First-principles data

compound & space group & system & experiment & theory & result \\
\hline
rhombohedral Al$_5$ScN$_6$ & R3 & neutral N vacancy defect (VN) (site 1 of 4), 24-atom cell, chemical potentials of the pure elements & - & SevenNet-0+D3(BJ) (machine-learned potential) & formation energy 6.10 eV \\
bcc Fe & - & - & ordered moment 2.2 μB (for Fe, neutron scattering) & r²SCAN & density of states within about 0.4 eV of the Fermi level 0.714 states/eV per atom; spin polarisation near the Fermi level -36.28 %; largest spin moment on one atom 2.675 μB \\
rhombohedral LuYO$_3$ & R32 & neutral O vacancy defect (VO) (site 1 of 2), 30-atom cell, chemical potentials of the pure elements & - & MACE-MPA-0 (machine-learned potential) & formation energy 6.53 eV \\
HfTiS6 & - & sheet & - & rev-vdW-DF2 & energy of mixing from HfS3 and TiS3 as such sheets 10.32 meV/atom \\